DFT results

1. Sc4CoAu3 (P4/mmm): r2SCAN volume 18.5 Å³/atom
2. AlZrSc2N (P4/mmm, tetragonal): r2SCAN volume 17.2 Å³/atom
3. GaNb5P2 (I4/mcm, tetragonal): r2SCAN volume 16.0 Å³/atom
4. Zn5Sm (P6/mmm, hexagonal): r2SCAN volume 16.9 Å³/atom [experimental value: volume 17.68 Å³/atom (diffraction)]
5. U2AgTl3S6 (C2/m, monoclinic): r²SCAN+rVV10 volume 25.5 Å³/atom
6. C12H19Ga (P-1, triclinic): r²SCAN+rVV10 volume 8.7 Å³/atom
7. Pd5ZnAs (P4/mmm): r2SCAN volume 15.4 Å³/atom
8. Pt3Fe (Pmmn, orthorhombic): r2SCAN volume 14.7 Å³/atom [experimental value: Pt3Fe (Pm-3m): volume 14.42 Å³/atom (diffraction)]
9. MnZn2RbCl8 (P-1, triclinic): r²SCAN+U+rVV10 volume 24.3 Å³/atom
10. calcium (Ca) (R-3m, rhombohedral): r2SCAN volume 43.3 Å³/atom [experimental value: Ca (Fm-3m): volume 43.63 Å³/atom (299 K, diffraction)]
11. Ca2Ba2Sb2O (I4/mmm, tetragonal): r²SCAN+rVV10 volume 30.0 Å³/atom
12. Sn3Rh2Zr3 (P-62m, hexagonal): r2SCAN volume 20.2 Å³/atom